Mn4 P2 U1 (P42/mnm) was studied in DFT (PBE), where its net spin moment equals 0.00 μB/atom.
Within r2SCAN+D4, Cl1 Cu1 Se2 (P21/c) is found to have a density ρ of 4.52 g cm⁻³ and a decomposition energy ΔEd (compound minus competing phases) of -28 meV/atom.
B1 Se3 Tl1 (Cc) was studied in r2SCAN+rVV10, where its volume per atom equals 24.0 Å3/atom. In experiments on it, the volume is 24.00 Å³/atom (diffraction).
K2 O4 Sr1 (I-42d) was studied in DFT (r2SCAN), where its volume per atom equals 18.1 Å3/atom.
Within r2SCAN+rVV10, beta-CaGe2 is found to have a volume per atom of 23.1 Å3/atom.
S2 Se1 Zr1 (P21/m) was studied in r2SCAN+rVV10, where its volume per atom equals 21.7 Å3/atom.
Within an optimally tuned hybrid (PBE-based), Be1 O1 (Cmc21) is found to have an offset of the lowest direct gap above the band gap, calculated with the optimally tuned hybrid of 0.00 eV, a tuned short-range exact-exchange mixing parameter of 37.1 % and a Wannier spread Ω of the orbital used for tuning of 0.82 Å².
BOCl (Pca21) (no spin) was studied in r2SCAN+rVV10, where its modulus of elasticity in shear equals 40.6 GPa and its elastic modulus (E) equals 99.5 GPa.
Within DFT (PBE), Al2 Mo1 Ti3 (P-3m1) is found to have an E_f of -0.38 eV per atom.
Within r2SCAN+U, Mn2 O9 Sr5 (Imm2) is found to have a computed energy gap of 2.92 eV.
Within r2SCAN+rVV10, BaThPb2 (Fm-3m) is found to have a density ρ of 9.71 g cm⁻³, an E_coh per atom of 4.05 eV per atom and a Fermi-level density of states of 1.177 per eV per atom.
Within DFT (r2SCAN), KTl (R32) is found to have a volume per atom of 44.3 Å3/atom.
Ca2 In1 K1 (Fm-3m) was studied in DFT (r2SCAN), where its net spin moment equals 0.00 μB/atom.
Within PBEsol+DMFT at 600 K with a fixed double counting, paramagnetic, low-temperature phase MnBi (double counting: fixed, kelvin: 600) is found to have a band gap of the paramagnetic state from DMFT of 0.0 eV, a largest screened local moment along one axis from paramagnetic DMFT of 3.6 μ_B and a largest unscreened (instantaneous) local moment along one axis within DMFT of 3.75 μ_B. In experiments on MnBi (low-temperature phase, NiAs type, P63/mmc), the band gap is 0 eV (metallic, no gap).
Within DFT (r2SCAN), Cu2 Mo2 Ti3 Zr5 (P4mm) is found to have a volume per atom of 18.3 Å3/atom.
F7 Mn3 (P-1) was studied in r2SCAN+U, where its maximum local magnetic moment equals 4.23 μ_B, its magnetisation μ0M equals 0.00 T and its energy change from FM to the most stable non-FM ordering equals -8 meV per magnetic atom.